compound	space group	system	functional	remark	result	observed
Ga3P2As	Cm	(010) surface, 17.5 Å film	DFT-r2SCAN	-	valence band maximum below the vacuum level 5.42 eV	-
fluorite-type lutetium dihydride	Fm-3m	-	r2SCAN+D3(BJ)	doubtful: it includes the strain energy of another functional's geometry	formation energy per atom -0.80 eV per atom	formation enthalpy = -49.5 kcal/mol, or -0.716 eV/atom (from dissociation pressures)
hexagonal-diamond germanium	-	(11-20) surface plane, 6.0 Å film, hydrogen-capped	HSEsol	-	calculated bandgap energy 2.61 eV	-
orthorhombic ordered Ga0.8Al0.2P	Imm2	neutral aluminum antisite on the phosphorus site (next to 4 Ga), 30-atom cell	DFT-PBE	-	calculated maximum gap around the Fermi energy 0.882 eV; calculated HOMO-LUMO gap 0.000 eV	-
Al3Ru2	-	(001) slab, about 7 Å thick, with Cu for the outermost Al	DFT-r2SCAN	-	near-Fermi-level density of states (DOS, window half-width ≈ 0.2 eV) 1.008 states/eV per atom	-
monoclinic ordered GaSe0.25S0.75	Cm	2D slab, 2 layers	r2SCAN+D3(BJ)	-	calculated bandgap energy 2.37 eV	-
VTaC2	P4/mmm	(110) surface, 4.4 Å film	DFT-r2SCAN	-	E_vac − E_F 3.49 eV	-
tetragonal LaB5C	P4mm	(110) surface plane, 14.7 Å film	DFT-PBE	-	E_surf 1.96 J/m²	-
hexagonal AgCo	P-6m2	(11-20) surface plane, 5.4 Å film	DFT-PBE	doubtful	near-Fermi-level density of states (DOS, window half-width ≈ 0.2 eV) 1.222 states/eV per atom	-
Ge3Sb2SeS2Te3	Cm	-	PET-MAD-S 1.6 (machine-learned potential)	-	atomic volume 28.9 Å³/atom	-
tetragonal ordered Mg0.5Zn0.5Se	P-4m2	substitutional iron on the magnesium site, 1 in 8	MACE-MPA-0 (machine-learned potential)	-	ΔE_sub 2.61 eV	-
orthorhombic MoW2	Cmme	(110) surface plane, 3.8 Å film	DFT-r2SCAN	-	calculated bandgap energy 0.00 eV	-
PbSnBa2O6	-	(100) slab, about 9 Å thick, with Se for the outermost O	DFT-PBEsol	doubtful	E_vac − E_F 6.22 eV	-
tetragonal Ga5CoY	P4/mmm	neutral vacancy on the gallium sublattice (12-fold site), 28-atom cell	DFT-r2SCAN	-	near-Fermi-level density of states (DOS, window half-width ≈ 0.4 eV) 0.364 states/eV per atom	-
Li4Cl3Br	R-3m	neutral Li vacancy (next to 6 Cl), 32-atom cell	DFT-PBEsol	doubtful: the moment doesn't fit the electron count, so bands are partly filled on this k-mesh	calculated maximum gap around the Fermi energy 5.176 eV; calculated HOMO-LUMO gap 0.000 eV	-
alpha-quartz BeF2	P3121	-	SevenNet-0 (machine-learned potential)	-	formation energy per atom -3.24 eV per atom	formation enthalpy = -1026.8 kJ/mol (quartz type, 298 K)
monoclinic magnesium metasilicate (MgSiO3)	C2/m	-	DFT-PBE	doubtful: it includes the strain energy of another functional's geometry	formation energy per atom -2.58 eV per atom	MgSiO3 (Pbca): formation enthalpy = -1546 kJ/mol (298 K)
delafossite copper indium oxide	-	(11-20) surface plane, 10.1 Å film	DFT-PBE	-	E_surf 0.82 J/m²	-
monoclinic Au2As3	C2/m	-	SCAN	-	calculated bandgap energy 0.00 eV	-
orthorhombic AlGa2As3	Imm2	substitutional tellurium on the arsenic site (next to 1 Al and 3 Ga), under +0.75% of biaxial strain in the (001) plane, 1 in 15	DFT-PBEsol	-	ΔE_sub 0.98 eV	-
monoclinic ordered BiSbSe1.5Te1.5	Cm	(010) surface plane, 6.3 Å film	DFT-PBE	-	E_surf 0.24 J/m²	-
In6P3SbAs2	P31m	-	DFT-PBEsol	-	formation energy per atom -0.15 eV per atom	-
monoclinic Ga3In3P2Sb4	P2	neutral vacancy on the phosphorus sublattice (site 1 of 2), 24-atom cell	DFT-PBE	-	mean outward displacement of first-shell atoms from the defect site 0.204 Å; maximum displacement of a host atom from its unrelaxed position 0.820 Å	-
tetragonal Al2NiRu	P4/mmm	(110) surface plane, 4.2 Å film	DFT-PBE	-	near-Fermi-level density of states (DOS, window half-width ≈ 0.2 eV) 0.730 states/eV per atom	-
orthorhombic scandium monosulfide (ScS)	Immm	-	DFT-PBEsol	-	near-Fermi-level density of states (DOS, window half-width ≈ 0.4 eV) 0.508 states/eV per atom; orientationally averaged unscreened plasma frequency 6.773 eV; direction-averaged ρλ 8.538 10⁻¹⁶ Ω m²	-
monoclinic ordered CdAl1.5Ga0.5Se4	C2	-	DFT-PBEsol	-	reciprocal of the direction-averaged inverse hole effective mass 0.347 m_e; alloy formation enthalpy from the I-4 parent compounds CdGa2Se4 and CdAl2Se4 0.180 meV atom⁻¹	-
layered MnLi2O3	-	-	DFT-PBEsol	-	largest single-site spin moment (m_max) 2.330 Bohr magnetons	ordered moment = 2.345 μB (for Mn, 6 K, neutron powder diffraction)
NbMoN2	P-6m2	neutral H interstitial, 36-atom cell	r2SCAN+rVV10	-	near-Fermi-level density of states (DOS, window half-width ≈ 0.4 eV) 0.429 states/eV per atom	-
NiSi2	Fm-3m	(111) surface, 9.3 Å film	DFT-PBEsol	-	E_surf 1.21 J/m²	-
trigonal Sn2CuAu	P-3m1	(11-20) surface plane, 8.5 Å film	PET-OMAD-S (machine-learned potential)	-	E_surf 0.86 J/m²	-
BAl3P2As2	P3m1	Pb substituting for B, 1 in 4	PET-OMAD-S (machine-learned potential)	-	ΔE_sub -0.19 eV	-
hexagonal MoNbCN	P63mc	(11-20) surface plane, 5.9 Å film	DFT-PBE	-	near-Fermi-level density of states (DOS, window half-width ≈ 0.2 eV) 0.529 states/eV per atom	-